DFT-r2SCAN run on brannerite-type MgV2O6 (C2/m) finished: E_form = -2.66 eV atom⁻¹; vs experiment: formation enthalpy = -2200 kJ/mol (298 K, Kubaschewski's thermochemical tables)
DFT-r2SCAN run on tetragonal HfTaMn2 intermetallic (P4/mmm) finished: E_form = -0.05 eV atom⁻¹